DFT results

When AgCuSe [Cm] is calculated with r2SCAN+rVV10, the average Bader volume per Ag atom is 18.2 Å³, the average Bader volume per Cu atom is 14.5 Å³ and the average Bader volume per Se atom is 27.6 Å³.

When LaRu4P12 [Im-3] is calculated with r2SCAN, the absorption cross section per unit volume of a small sphere in water from 400 to 700 nm is 4.4 μm²/μm³ and the absorption cross section per unit volume of a small sphere in water from 700 to 1350 nm is 1.7 μm²/μm³.

We ran r2SCAN on CoSnTi$_4$ [No. 124] and found that its Ti 3d projected DOS at the Fermi level (states/eV per Ti atom) is 1.17, its Co 3d projected DOS at the Fermi level (states/eV per Co atom) is 0.68, its Sn 5s projected DOS at the Fermi level (states/eV per Sn atom) is 0.020 and its Sn 5p projected DOS at the Fermi level (states/eV per Sn atom) is 0.14.

We ran r2SCAN on Ca2Rh4ZnGa3 [P-4m2] and found that its color coordinate L* is 81, its CIE a* is 1, its b* (CIELAB color) is 4 and its CIELAB chroma is 4.

When NH4ZrF5·H2O [P21/c] is calculated with r2SCAN+rVV10, the elastic stiffness constant C$_{44}$ is 11.0 GPa, the elastic stiffness constant C$_{55}$ is 14.9 GPa, the elastic stiffness constant C$_{66}$ is 18.5 GPa, the elastic stiffness constant C$_{15}$ is 2.8 GPa, the elastic stiffness constant C$_{25}$ is 8.9 GPa and the elastic stiffness constant C$_{35}$ is 12.4 GPa.

When Ac$_2$Cs$_3$PaTe$_6$ [No. 12] is calculated with r2SCAN+rVV10, the density of states at the Fermi level with spin-orbit coupling is 0.56 per eV per atom.

When Au$_2$Mg$_3$Zn$_3$ [No. 63] is calculated with r2SCAN, the absorption cross section per unit volume of a small sphere in water from 400 to 700 nm is 13 μm²/μm³ and the absorption cross section per unit volume of a small sphere in water from 700 to 1350 nm is 2.2 μm²/μm³.

When MoSe2 (P-6m2) is measured, the optical gap is 1.56 eV (film, 1 layer, micro-photoluminescence peak). When MoSe2 (P63/mmc) is measured, the smallest direct gap is 1.55 eV (single crystal, 300 K, A exciton transition energy, exciton binding not added, piezoreflectance). We ran HSE06 on MoSe2 [P-6m2] and found that its theoretical direct band gap is 1.90 eV and its theoretical E$_g$^SOC is 1.77 eV.

We ran r2SCAN on Mg$_3$Pt$_5$ [No. 65] and found that its spectral width of the hyperbolic regime is 0.00 eV and its avg. Im ε$_{inter}$ for λ from 800 to 2500 nm is 45.

We ran r2SCAN on Bi$_3$InMo$_2$O$_{12}$ [No. 15] and found that its elastic stiffness constant C$_{11}$ is 160 GPa, its elastic stiffness constant C$_{12}$ is 42.7 GPa, its elastic stiffness constant C$_{13}$ is 42.3 GPa, its elastic stiffness constant C$_{22}$ is 97.1 GPa, its elastic stiffness constant C$_{23}$ is 35.5 GPa and its elastic stiffness constant C$_{33}$ is 126 GPa.

We ran r2SCAN+rVV10 on NaCdInBr4 [P21/m] and found that its average volume per atom is 31.5 Å³/atom.

When Tb6NiBr10 (terbium nickel bromide) [P-1] is calculated with r2SCAN+rVV10, the number of electrons in occupied 5d states per Tb atom is 1.9, the occupied Tb 5d band centre relative to the VBM is -2.97 eV, the number of electrons in occupied 3d states per Ni atom is 8.6, the occupied Ni 3d band centre relative to the VBM is -2.49 eV, the number of electrons in occupied 4p states per Br atom is 5.4 and the occupied Br 4p band centre relative to the VBM is -4.97 eV.

When AlBe$_2$Zr$_2$ [No. 127] is calculated with r2SCAN, the bare plasma frequency ω$_{pl}$ is 3.36 eV, the Fermi velocity v$_F$ (rms) is 3.59 ×10⁵ m/s, the ρ$_0$ × λ is 16.2 ×10⁻¹⁶ Ω m², the plasma frequency along the direction where it is lowest is 3.32 eV, the maximum Drude plasma frequency is 3.42 eV and the ρ$_{0λ}$ along the best axis is 15.2 ×10⁻¹⁶ Ω m².

When Ni3RhCu [P21/m] is calculated with r2SCAN, the number of electrons in occupied 3d states per Ni atom is 8.8, the centre of gravity of the occupied Ni 3d states with respect to the Fermi energy is -2.08 eV, the number of electrons in occupied 4d states per Rh atom is 8.3, the centre of gravity of the occupied Rh 4d states with respect to the Fermi energy is -3.22 eV, the number of electrons in occupied 3d states per Cu atom is 9.7 and the centre of gravity of the occupied Cu 3d states with respect to the Fermi energy is -2.92 eV.

When F$_7$LaZr [No. 4] is calculated with r2SCAN, the average Bader volume per La atom is 17.9 Å³, the average Bader volume per Zr atom is 9.9 Å³ and the average Bader volume per F atom is 16.6 Å³.

When HfP$_5$Sc$_4$ [No. 71] is calculated with r2SCAN, the absorptive part of the interband relative permittivity at 3 eV is 12 and the absorptive part of the interband relative permittivity at 5 eV is 9.6.